Simulation summary

Crystal & Symmetry & Case & Method & Remark & Theoretical smallest direct gap [eV] & measured \\
\hline
ordered Sn$_{0.25}$Ge$_{0.75}$O$_{2}$ & C2/m & under uniaxial strain of +1% in the [001] direction & HSE06@PBE & - & 3.392 & - \\
MgSrSe$_{2}$ & R$\bar{3}$m & +0.75% (0001) biaxial strain & PBEsol+D3 & - & 2.280 & - \\
BiSbTe$_{3}$ & R3m & -1.5% (0001) biaxial strain & HSE06 & - & 0.396 & - \\
Bi2Te2Se & - & sheet, +1.5% biaxial strain in its plane & HSE06@PBE & - & 1.620 & - \\
NbTl$_{3}$Se$_{4}$ & I$\bar{4}$3m & - & HSE06 & - & 2.868 & - \\
ordered W$_{0.25}$Mo$_{0.75}$Te$_{2}$ & Pmm2 & +1.6% (010) biaxial strain & GW (G0W0 from PBE) & - & 1.115 & - \\
LaTaO$_{4}$ (lanthanum tantalate) & P$\bar{4}$m2 & - & PBEsol & - & 2.474 & - \\
Nb$_{2}$LiNaO$_{6}$ & R3 & - & HSE06@PBE & - & 5.162 & - \\
wurtzite ZnTe & P63mc & - & LDA & - & 1.123 & ZnTe (P63mc): band gap 2.3 eV (nanostructure, micro-photoluminescence of single nanowires at room temperature) \\
MgI$_{2}$ (magnesium iodide) & - & 2D form & AM05 & - & 4.150 & - \\
HfSi$_{2}$O$_{6}$ & C222 & - & HSE06@PBE & - & 6.888 & - \\
monoclinic ordered CdS0.25Se0.25Te0.5 & No. 8 & - & HSE06@PBE & - & 0.817 & - \\
VAsO$_{5}$ (vanadyl arsenate) & P$\bar{1}$ & +3% biaxial strain parallel to (001), zero out-of-plane strain & r2SCANh & - & 2.296 & - \\
tetragonal lead titanate & - & under uniaxial strain of +1% in the [001] direction & RPBE & - & 2.382 & - \\
CdBr$_{2}$ (cadmium bromide) & - & 2D form & HSE06@PBE & - & 4.401 & - \\
Pb$_{2}$ScTaO$_{6}$ (lead scandium tantalate) & Pmm2 & - & HSE06 & - & 3.822 & - \\
ZnSnS$_{2}$ & R3m & +2.4% biaxial strain parallel to (0001), zero out-of-plane strain & GLLB-SC & - & 1.784 & - \\
AlBN$_{2}$ & P$\bar{6}$m2 & - & r2SCAN+D3(BJ) & - & 3.574 & - \\
Zn3S2Se & P3m1 & at 3 GPa & PBE & - & 1.775 & - \\
m-hafnium oxide & - & - & PW91 & - & 4.163 & smallest direct gap 5.61 eV (monoclinic, powder, 300 K, diffuse reflectance) \\
BaNaF$_{3}$ & Pm$\bar{3}$m & - & HSE06@PBE & - & 8.390 & - \\
chloromagnesite (magnesium chloride) & - & - & HSE06@PBE & - & 6.962 & band gap 9.2 eV \\
Zr$_{2}$PbSrO$_{6}$ & I4mm & keeping the SrPbTi$_{2}$O$_{6}$ lattice & optB88-vdW & - & 3.650 & - \\
tetragonal bismuth oxyiodide & P4/nmm & +0.8% (001) biaxial strain & WC & - & 1.678 & unstrained BiOI (P4/nmm): smallest direct gap 1.94 eV (298 K, optical absorption) \\
ordered AlP$_{0.25}$As$_{0.75}$ & Amm2 & - & GW (G0W0 from PBE) & - & 2.017 & - \\
InGaPAs & P-4m2 & -1.2% biaxial strain in the (110) plane & PBEsol & - & 0.411 & - \\
ZnPb$_{6}$Te$_{7}$ & R$\bar{3}$m & - & HSE06 & - & 0.899 & - \\
cubic BaTiO3 & Pm-3m & - & optB86b-vdW & - & 1.864 & band gap 3.41 eV (thermal gap from high-temperature equilibrium conductivity (above 600 C), conductivity minimum vs PO2) \\
Cu4Br3Cl & Pm-3m & - & HSE06 & doubtful: the step to a band edge, which was taken from another method's bands, may not hold here & 3.428 & - \\
WAlCrN3 & R32 & - & SCAN & - & 0.695 & - \\
BiSb$_{3}$Se$_{2}$Te$_{4}$ & - & 2D form, biaxial in-plane strain ε = +1% & HSE06@PBE & - & 1.307 & - \\
β-silicon nitride & - & P63 before optimization & HSE06 & - & 5.936 & Si3N4 (cubic spinel, Fd-3m): band gap 4.8 eV (powder, soft X-ray absorption and emission spectroscopy) \\